Simulation summary

Rb2Zn3SiP4 (#21) by r2SCAN → volume 22.5 Å³/atom
Rb3Gd5O9 (P3m1) by r2SCAN → density 6.81 g/cm³, energy above competing phases 51 meV/atom, cohesive energy 5.88 eV/atom
Cs4I3Cl (P4/mmm) by r²SCAN+rVV10 → density 4.53 g/cm³, energy above competing phases 17 meV/atom, cohesive energy 3.02 eV/atom
IrBe2 (#63) by r2SCAN → density 11.58 g/cm³, energy above competing phases -63 meV/atom, cohesive energy 5.52 eV/atom, states at Fermi level 0.18 per eV per atom
lithium orthovanadate (Li3VO4) (#215) by HSE06 → calculated least direct gap 5.55 eV [observed: Li3VO4 (Pmn21): optical gap = 3.87 eV (single crystal, UV-visible transmission edge)]
ScNiBeAl (#216) by PBE → magnetic moment 0.00 μB/atom
Li4ZrS4 (#12) by r2SCAN → formation energy -1.62 eV/atom
ScAl3C3 (#194) by r2SCAN → formation energy -0.49 eV/atom
Be3SiO5 (#4) by r2SCAN → formation energy -2.90 eV/atom
LuMnFeO4 (#160) by r²SCAN+U → magnetic moment 0.00 μB/atom
Co2MnFe2TiO8 (#12) by r²SCAN+U → largest atomic moment 4.10 μB, magnetisation 0.08 T, lead of parallel spins over the best other order -78 meV per magnetic atom
Sr2FeWO6 (P21/c) by a test of r²SCAN+U's magnetic order (no splitting calculated) → mean altermagnetic splitting in HSE06 0.000 eV